Computed values

LiAgGa2S4 (lithium silver gallium sulfide) in I-42m, tetragonal | HISS | lowest optical phonon at the zone centre (negative if imaginary): 66.76 cm⁻¹
β-BMo, +0.5% isotropic strain within the (010) plane | OFR2 | density of states within about 0.2 eV of the Fermi level: 0.444 states/eV per atom | mean Fermi velocity: 5.808 10⁵ m/s | energy relative to the unstrained cell: 0.896 meV/atom | mean in-plane stress, positive in tension: 2.816 GPa
AlAsBiGa in P3m1, trigonal | DFT (PBEsol) | bulk modulus: 52 GPa
TaRu3AlZn in I4/mmm | r2SCAN meta-GGA | density of states within about 0.4 eV of the Fermi level: 0.605 states/eV per atom | highest zone-centre vibration of the computed cell: 322.1 cm⁻¹
Ag4Cd2InGa in Cmmm | HSE06 hybrid DFT (remark: without LO-TO splitting) | highest zone-center phonon: 155 cm-1
Ca2CdO3 in P-3m1 | r2SCAN meta-GGA | shear modulus (Hill average): 66.29 GPa | Young's modulus (Hill average): 169.2 GPa | elastic constant C11: 222.7 GPa | elastic constant C12: 82.23 GPa | elastic constant C13: 79.55 GPa
hafnon (HfO4Si) | HSE06 hybrid DFT | computed smallest direct gap: 7.627 eV
2H-SiC in P63mc, +3% shear strain between [1-100] and [0001] | DFT-LDA | energy relative to the unstrained cell: 4.431 meV/atom | shear stress: 4.614 GPa
Ga2Te3 (gallium telluride) in I41md, tetragonal, -1.5% isotropic strain within the (001) plane | optPBE-vdW | energy relative to the unstrained cell: 2.995 meV/atom | mean in-plane stress, positive in tension: -0.854 GPa
delafossite LaCuO2 in R-3m, +2.4% biaxial strain in the (0001) plane | rev-vdW-DF2 (remark: without LO-TO splitting) | highest zone-center phonon: 622 cm-1 [expt.: unstrained LaCuO2 (3-layer polytype, R-3m): highest zone-centre phonon 652 cm⁻¹ (powder, Raman)]
B3InN3P in R3m, rhombohedral | DFT-LDA | formation energy: -0.4 eV/atom
tiemannite (HgSe), uniaxially strained by -1% along [111] | PBEsol+D3(BJ) (remark: without LO-TO splitting) | highest zone-center phonon: 138 cm-1 [expt.: unstrained HgSe (F-43m): highest zone-centre phonon 133 cm⁻¹ (90 K, Raman scattering)]
Bi3O4Se2Y in Amm2, orthorhombic, +0.5% isotropic strain within the (001) plane | HSE06 hybrid DFT | computed smallest direct gap: 2.564 eV
intermetallic Au3Pd2In in P-6m2, hexagonal | DFT-LDA | volume: 16 Å³/atom
BTaTe in R-3m, rhombohedral | vdW-DF2 (remark: doubtful: it includes the strain energy of another functional's geometry) | formation energy: -0.2 eV/atom
BGa2InP4 in Pm, monoclinic, lattice fixed to that of InGa2BAs4 | DFT (PBEsol) | lowest optical phonon at the zone centre (negative if imaginary): 68.15 cm⁻¹